First-principles data

Al in Fm-3m, +1.6% biaxial strain in the (111) plane by EAM (force field) → volume 16.9 Å³ per atom; vs observed: unstrained Al (Fm-3m): volume = 16.41 Å³/atom (diffraction)
ZnTe, 2 GPa by bond-order (force field) → volume 26.6 Å³ per atom; vs observed: ZnTe (F-43m) at ambient pressure: volume = 28.22 Å³/atom (diffraction)
InAlP2 in P-4m2, No. 115 by DFT (LDA) → volume 22.2 Å³ per atom
Ni3Si in Pm-3m, No. 221, ε_[110] = -1.6%, uniaxial by DFT-PBE → volume 10.7 Å³ per atom
Ba3MgS4 in Pm-3m, No. 221 by DFT-PBEsol → volume 29.1 Å³ per atom
AlN, -2% equibiaxial strain in (0001) by LAK → volume 10.1 Å³ per atom; vs observed: unstrained AlN (P63mc): volume = 10.43 Å³/atom (diffraction)
CaMgSi2O6 in R-3, No. 148 by PET-OMAD-S (machine-learned potential) → volume 11.1 Å³ per atom; vs observed: CaMgSi2O6 (C2/c): volume = 10.97 Å³/atom (diffraction)
ZrNb3C4 in Pmmm, No. 47 by PET-MAD-S 1.6 (machine-learned potential) → volume 11.7 Å³ per atom
AgAlTe2 in I-42d, No. 122 by DFT-PBE → volume 31.3 Å³ per atom; vs observed: volume = 29.31 Å³/atom (diffraction)
rock-salt NaBr in Fm-3m, -2% uniaxial strain along [001] by WC → volume 26.0 Å³ per atom; vs observed: unstrained NaBr (Fm-3m): volume = 26.64 Å³/atom (diffraction)
Cu, +0.75% equibiaxial strain in (001) by SevenNet-l3i5 (machine-learned potential) → volume 11.8 Å³ per atom; vs observed: unstrained Cu (Fm-3m): volume = 11.81 Å³/atom (diffraction)
SiGe in Pmma, No. 51 by DFT-PBE → volume 22.0 Å³ per atom
Ir3Rh in Pm-3m, No. 221 by DFT-r2SCAN → volume 14.1 Å³ per atom
half-Heusler TiPtSn in F-43m, No. 216 by DFT-r2SCAN → volume 19.8 Å³ per atom; vs observed: volume = 19.48 Å³/atom (diffraction)
ScAlN2 in P3m1, -1.5% biaxial strain in the (0001) plane by DFT-PBEsol → volume 12.1 Å³ per atom
β-PbF2, 10 GPa by DFT-PBEsol → volume 15.4 Å³ per atom; vs observed: PbF2 (Fm-3m) at ambient pressure: volume = 18.02 Å³/atom (diffraction)
AlIn in P4/mmm by PET-MAD-S 1.6 (machine-learned potential) (remark: doubtful: it relaxed to a cell whose proportions differ from the given one's by over 8%) → volume 20.8 Å³ per atom
In2GaP2As in I-4m2, No. 119 by DFT-PBEsol → volume 24.4 Å³ per atom
TiTaCu2 in P-6m2, No. 187 by DFT-r2SCAN → volume 14.8 Å³ per atom
infinite-layer CaCuO2, +1% equibiaxial strain in (100) by DFT-PBEsol → volume 11.6 Å³ per atom
AlB2-type LuB2 in P6/mmm by DFT-PBE → volume 11.1 Å³ per atom; vs observed: volume = 11.26 Å³/atom (diffraction)
zinc blende CdSe in F-43m, No. 216 by AM05+U → volume 28.5 Å³ per atom; vs observed: CdSe (P63mc): volume = 28.05 Å³/atom (diffraction)
Ti in P6/mmm, No. 191, ε_[1-100] = -0.5%, uniaxial by GFN1-xTB (tight binding) → volume 18.2 Å³ per atom; vs observed: unstrained Ti (P63/mmc): volume = 17.64 Å³/atom (diffraction)
AlCu in P-6m2, No. 187 by PET-MAD-S 1.6 (machine-learned potential) → volume 13.3 Å³ per atom; vs observed: AlCu (C2/m): volume = 14.03 Å³/atom (diffraction)
cubic BaCl2 in Fm-3m by DFT-PBEsol → volume 31.7 Å³ per atom; vs observed: volume = 32.95 Å³/atom (diffraction)
Nb, ε_[110] = -2%, uniaxial by DFT-r2SCAN → volume 18.0 Å³ per atom; vs observed: unstrained Nb (Im-3m): volume = 17.98 Å³/atom (diffraction)
TlInS2-III by DFT-PBEsol → volume 23.3 Å³ per atom; vs observed: volume = 23.43 Å³/atom (diffraction)
rutile ZnF2 by WC → volume 11.4 Å³ per atom; vs observed: volume = 11.56 Å³/atom (diffraction)
Hf3Ge in Pm-3n, No. 223 by DFT-PBE → volume 20.2 Å³ per atom
Ge by PW91 → volume 23.9 Å³ per atom; vs observed: volume = 22.63 Å³/atom (298 K, diffraction)
AlSb, +3% equibiaxial strain in (110) by DFT-PBEsol → volume 30.4 Å³ per atom; vs observed: unstrained AlSb (F-43m): volume = 28.86 Å³/atom (diffraction)
GaAl3N4 in P-4m2, No. 115 by DFT-PBEsol → volume 10.7 Å³ per atom